At the PET-MAD-S 1.6 (machine-learned potential) level, the In3P2Sb (11-20) surface (space group P3m1) (6.5 Å slab) shows a surface energy γ of 0.60 J m-2. According to r2SCAN+D4, a free-standing 2D crystal of GaInSe2 (space group R3m) (layer count 4) (remark: doubtful) has an ionization potential of 5.92 eV. At the PET-OMat-S (machine-learned potential) level, the (10-10) surface of delta-AuSn (space group P63/mmc) (15.0 Å film) shows a surface energy γ of 0.54 J m-2. At the PBE level, Hf2MoN6Ti3 (space group Cm) shows a DOS within ~0.4 eV of EF of 0.407 states/eV per atom. At the PBEsol level, a neutral S-site vacancy (next to 4 Zn) in MgS2SeZn2 (space group P3m1) (supercell of 24 atoms) shows an average outward displacement of the defect's nearest neighbors of -0.100 Å and a max. displacement of host atoms of 0.705 Å. According to LDA, a sheet of orthorhombic GeS (space group Pnma) (1 layer) has an ionization potential of 5.16 eV. Experiment gives GeS (orthorhombic (GeS-type, Pnma)) an ionisation energy of 5.7 eV (photoemission). According to r2SCAN, a Zn dopant on a Ni site (site 3 of 3) in CuNiS2 (space group P3m1) (1 out of 9) has a DOS within ~0.4 eV of EF of 0.451 states/eV per atom. According to r2SCAN, the BiGe2SbTe5 (010) surface (space group Cm) (6.1 Å slab) has an ionization potential of 4.72 eV. According to LDA, the MgSe2Zn (10-10) surface (space group P63mc) (7.2 Å slab) has an electron affinity χ of 4.44 eV. According to PBEsol, the Ru2S2SeSn (010) surface (space group Pc) (18.1 Å slab) has a surface energy γ of 1.13 J m-2. At the PBE level, Al4SbAs3 (space group P-43m) shows a mean atomic volume of 25.1 Å³/atom. At the PBE+D3(BJ) level, a free-standing 2D crystal of HfSnTe8Zr2 (space group P2/m) (layer count 2) shows an energy of cleavage of 0.51 J m-2. According to PBEsol, CuScSe2 (space group I-42d) has a mean atomic volume of 23.6 Å³/atom. At the LDA level, the wurtzite GaP (10-10) surface (9.9 Å slab) shows a surface energy γ of 0.85 J m-2. In the lab, GaP (zinc-blende, F-43m) shows a surface energy of 1.9 J/m² ((110) face). At the SCAN level, CsMn2P2 (space group I4/mmm) shows a total magnetic moment per atom of 0.85 Bohr magnetons per atom. According to r2SCAN, a Br dopant on a Se site (site 1 of 3) in Mg4Se3Te (space group R3m) (biaxially strained by -3% in the ordered crystal's own (0001) plane, 1 out of 12) (remark: doubtful) has a net magnetic moment of the simulation cell (spin only) of 0.384 Bohr magnetons and a maximum local spin moment of 0.009 Bohr magnetons.